Crystal, Space group, System, Theory, Remark, Volume [Å3/atom], expt.
ZnCN2, I-42d, -, rev-vdW-DF2, -, 13.4, "volume 13.16 Å³/atom (293 K, diffraction)"
molybdenum dinitride, Fd3̄m, -, mBEEF, -, 25.1, -
GaInSe₂I₂, Cm, -0.75% biaxial strain parallel to (010), rVV10, -, 33.1, -
WRh3, P63/mmc, -, r2SCAN, -, 14.0, volume 14.00 Å³/atom (diffraction)
BiAu₃Se₄, I4̄2m, -, SevenNet-0 (machine-learned potential), doubtful: it relaxed to a cell whose proportions differ from the given one's by over 8%, 28.4, -
ceria (ceric oxide), Fm3̄m, -1.5% axial strain in the [001] direction, PET-OMat-S+D3(BJ) (machine-learned potential), -, 13.2, "unstrained CeO2 (Fm-3m): volume 13.18 Å³/atom (298 K, diffraction)"
Sc₃Na₂CsSe₆, Cm, -, PET-OMat-S (machine-learned potential), -, 26.5, -
chalcopyrite CuBSe₂, I4̄2d, -, vdW-DF-cx, -, 17.4, -
ZnAg₂Au, I4/mmm, -, PBEsol, -, 16.1, -
Cu2HgSiSSe3, Cm, -, HSE06, -, 21.9, -
AgAuHf, I4mm, -, LAK, -, 19.3, -
GeSi₅, P3m1, pressurized to 1 GPa, GFN1-xTB (tight binding), -, 22.1, -